SCAN gives Cu in an interstitial position in molybdenum trioxide (MoO3) (I23, cubic) a change in total cell magnetisation on addition of one copper atom of 0.00 Bohr magnetons.
r2SCAN+rVV10 predicts that Sr3O2(OH)2 (R-3m, rhombohedral) has a mass per unit volume of 4.24 g/cm3, a formation energy with respect to competing phases of 25 meV atom⁻¹ and an atomization energy per atom of 4.88 eV atom⁻¹.
PBE0 gives Sr16YHf7O32 (Pm, monoclinic) a volume per atom of 15.4 Å³ per atom.
HSE06 hybrid DFT predicts that BaSiSe2S (Pnma, orthorhombic) has a calculated minimum direct energy gap of 2.83 eV and a calculated E_gap with SO coupling of 2.80 eV.
r2SCAN meta-GGA gives the (100) Ba23HfN8F24 surface (Cm, monoclinic) (remark: may be polar) a γ_surf of 0.35 J m-2.
r2SCAN+rVV10 predicts that a (101) slab of magnesium indium selenide (MgIn2Se4) (I-4, tetragonal) (remark: may be polar) has a γ_surf of 0.61 J m-2.
r2SCAN meta-GGA predicts that B20 PdAl has a volume per atom of 14.4 Å³ per atom.
HSE06 hybrid DFT predicts that KLa4P3Te2 (R-3m, rhombohedral) has a calculated band gap Eg of 0.55 eV.
r2SCAN meta-GGA gives Fe4Ir3Al (P21/m) a mass per unit volume of 13.06 g/cm3, a formation energy with respect to competing phases of 69 meV atom⁻¹, an atomization energy per atom of 5.78 eV atom⁻¹ and a D(EF) of 0.30 per eV per atom.
r2SCAN meta-GGA gives WPtAg (R-3m, rhombohedral) a volume per atom of 16.1 Å³ per atom.
r2SCAN meta-GGA gives EuTl3 (P6_3/mmc, hexagonal) a total magnetic moment per atom of 0.00 μB/atom.
r2SCAN meta-GGA gives Mn4MoN5 (I4/m, tetragonal) a K0 of 220 GPa.
r2SCAN meta-GGA predicts that YPaAs3 (P4/nmm, tetragonal) has a K0 of 97 GPa.
r2SCAN+rVV10 predicts that the (10-12) surface of RbNbTe2 (P63/mmc) has a γ_surf of 0.45 J m-2.
HSE06+D3 gives SnICl (Pnma, orthorhombic) a calculated band gap Eg of 3.03 eV.
r2SCAN meta-GGA predicts that CsNb4O10 (P-1, triclinic) (remark: the magnetic order is undecided) has a total magnetic moment per atom of 0.06 μB/atom.
r2SCAN meta-GGA gives Sc2V3C4 (I4/m, tetragonal) a modulus of elasticity in shear of 144 GPa and a Young's modulus of 346 GPa.
DD-r2SCANH with spin-orbit coupling predicts that Cu2ThTi2O7 (C2/m) has a calculated band gap Eg of 2.23 eV.
r2SCAN meta-GGA gives NaCuNb2S4 (P21/m) a mass per unit volume of 4.64 g/cm3 and an atomization energy per atom of 4.88 eV atom⁻¹.
r2SCAN meta-GGA gives KSr4Hf3Ti2ON9 (P4/nmm) a Wulff-averaged surface energy of 0.60 J m-2, a largest {hkl} Wulff area fraction of 68 %, a particle flatness (Wulff model) of 4.08, an elongation of the Wulff shape of 1, a Wadell sphericity of the Wulff polyhedron of 0.65 and a formation energy ΔEf for a 5 nm crystallite of -1.615 eV atom⁻¹.
r2SCAN meta-GGA gives the (112) TiCoSi surface (Pnma, orthorhombic) a γ_surf of 2.39 J m-2.
r2SCAN meta-GGA predicts that the (100) Rh2Ir2Si3As surface (Pc, monoclinic) has a γ_surf of 1.31 J m-2.
r2SCAN meta-GGA predicts that double perovskite strontium aluminum tantalate (Fm-3m, cubic) has a clamped-ion permittivity ε∞ computed with the r2SCAN functional of 4.02.
r2SCAN meta-GGA predicts that Ni3Si5P (P3m1, trigonal) has a mass per unit volume of 4.85 g/cm3, an atomization energy per atom of 4.79 eV atom⁻¹ and a D(EF) of 0.306 per eV per atom.
r2SCAN meta-GGA predicts that the (100) surface of Ag (Fm-3m) has a work function Φ of 4.23 eV. Measurements on the (100) surface of Ag (Fm-3m) find a work function of 4.64 eV (fcc, (100) face, photoelectric measurement).
r2SCAN meta-GGA gives KHf2N3 (P63/mmc) a mass per unit volume of 8.75 g/cm3, a formation energy with respect to competing phases of -135 meV atom⁻¹ and an atomization energy per atom of 6.27 eV atom⁻¹.
DFT-LDA gives TiNb2S6 (P-3m1, trigonal) a modulus of elasticity in shear of 40 GPa and a Young's modulus of 99 GPa.
r2SCAN+rVV10 gives the (0001) surface of Tl3Zr4Te5 (P-6m2) (another cut) a γ_surf of 0.45 J m-2.
r2SCAN meta-GGA gives Tl2ReO6 (P42/mnm) an E_f of -1.15 eV atom⁻¹.
HSE06 hybrid DFT gives In4Ga2O9 (Cmcm, orthorhombic) a total magnetic moment per atom of 0.00 μB/atom.
r2SCAN meta-GGA gives Ni4In2RhRuO12 (P1, triclinic) a mass per unit volume of 7.09 g/cm3, a formation energy with respect to competing phases of 90 meV atom⁻¹, an atomization energy per atom of 4.68 eV atom⁻¹ and a D(EF) of 0.22 per eV per atom.
r2SCAN meta-GGA predicts that the (100) Cs2HfW3O12 surface (P4_332, cubic) has an ionization potential (IP) of 6.72 eV.